DFT results

formula & symmetry & case & expt. & method & remark & result \\
\hline
Ag4HgGe2O7 & Cc & - & - & DFT-r2SCAN & - & density 7.207 g/cm³; mean distance to the nearest neighbour 1.931 Å; lattice constant a 14.38 Å; lattice constant b 5.852 Å; lattice constant c 9.805 Å; β of the conventional cell 96.46 ° \\
cubic K2TiPoO6 & No. 225 & - & - & DFT-PBEsol & - & formation energy -1.8 eV per atom \\
rhombohedral Ge5Si2 & No. 160 & under 4.5 GPa & - & DFT-r2SCAN & - & volume 21 Å³ per atom \\
hexagonal YHf3N4 & No. 194 & - & - & DFT-PBEsol & - & density of states within about 0.4 eV of the Fermi level 0.279 states/eV per atom; shear modulus (Hill average) 162.4 GPa; Young's modulus (Hill average) 399.7 GPa; elastic constant C11 452.5 GPa; elastic constant C12 136.6 GPa; elastic constant C13 150.0 GPa \\
tetragonal RhCo2Ni9 & No. 123 & - & - & v2-sregTM & - & density of states within about 0.4 eV of the Fermi level 1.243 states/eV per atom; spin polarisation near the Fermi level -66.41 %; largest spin moment on one atom 1.830 μB \\
tetragonal USb2 & No. 129 & +1% [110] uniaxial strain & - & DFT-r2SCAN & - & magnetic moment 0.0 μB per atom \\
cubic MgAu2Ga & No. 225 & - & MgAu2Ga (P63/mmc): volume = 17.91 Å³/atom (297 K, diffraction) & PET-MAD-S 1.6 (machine-learned potential) & - & volume 17 Å³ per atom \\
cubic NdMg2La & No. 225 & - & - & DFT-PBEsol & not the ground state & density 4.694 g/cm³; mean distance to the nearest neighbour 3.365 Å; lattice constant a 7.772 Å; mean distance from the Nd site to its 8 nearest neighbours 3.365 Å \\
tetragonal HfCuSiP & No. 129 & - & - & GAM & - & formation energy -0.6 eV per atom \\
Ca5MnSe6 & C2/m & - & - & DFT-r2SCAN & doubtful & electron effective mass 0.46 electron masses \\
monoclinic benzene (C6H6) & - & - & - & HSE06+D3 & doubtful & hole mass (harmonic mean over directions) 2.587 m_e \\
tetragonal Ru5CoNi2 & No. 139 & - & - & optB88-vdW & - & magnetic moment 0.2 μB per atom \\